Calculated properties

Compound, Space group, System, Theory, Remark, Result, experiment
monoclinic Cu2MgSiSeSTe2, Cm, -, MACE-MPA-0 (machine-learned potential), -, cell volume per atom 24 A^3/atom, -
tetragonal SrPt2ZnMg, I-4m2, -, LDA, -, "near-Fermi-level density of states (DOS, window half-width ≈ 0.2 eV) 0.354 states/eV per atom", -
monoclinic PtCl3I, C2/m, biaxially strained by +1.2% in the (001) plane, rVV10, without LO-TO splitting, highest phonon wavenumber at q = 0 (without LO–TO splitting) 305 cm-1, -
RuAl3, Pm-3n, -, HSE06, -, calculated band gap 0.0 eV, -
monoclinic Mo2W2Se7S, Cm, -, PET-OMAD-S+D3(BJ) (machine-learned potential), -, frequency of the highest optical mode at Γ in the computed cell 410.4 cm-1; mixing energy relative to MoWSe4 and MoWS4 in the P-6m2 structure 5.345 meV/atom, -
rhombohedral NaRuF6, R-3, biaxially strained by +0.5% in the (0001) plane, r2SCAN+rVV10, -, calculated band gap 2.1 eV, -
tetragonal LiSr2BiO, P4/mmm, -, HSE06, -, calculated band gap 0.4 eV, -
In2S2Te, Cc, -, PBEsol, -, formation energy -0.4 eV/atom, -
BeCu2GeTeSe3, P1, -, PBEsol, -, incompressibility 69 GPa, -
orthorhombic Sr2AgAuCo2Si4, C222, -, HSEsol, -, calculated band gap 0.0 eV, -
orthorhombic InGaTeS2, Cmc21, -, LDA, -, formation energy -0.6 eV/atom, -
cubic ErCu4Zn, F-43m, -, HISS, -, cell volume per atom 15 A^3/atom, -
rhombohedral ordered Mo0.75W0.25Se3, R-3, -, PET-OMAD-S (machine-learned potential), -, polycrystalline transverse sound velocity 2.635 km/s; Debye temperature Θ_D from the average sound velocity 313.2 K, -
hexagonal Y2O3, P-3m1, "ε_[1-100] = +0.75%, uniaxial", HSE06, -, calculated band gap 5.7 eV, "unstrained Y2O3 (Ia-3): optical gap 5.61 eV (polycrystal, Tauc analysis of the UV absorption edge)"
orthorhombic OsPd5, Cmmm, -, PBEsol, -, incompressibility 235 GPa, -
TaVSn2, I4mm, at 1 GPa, r2SCAN, -, volume change -0.879 %, -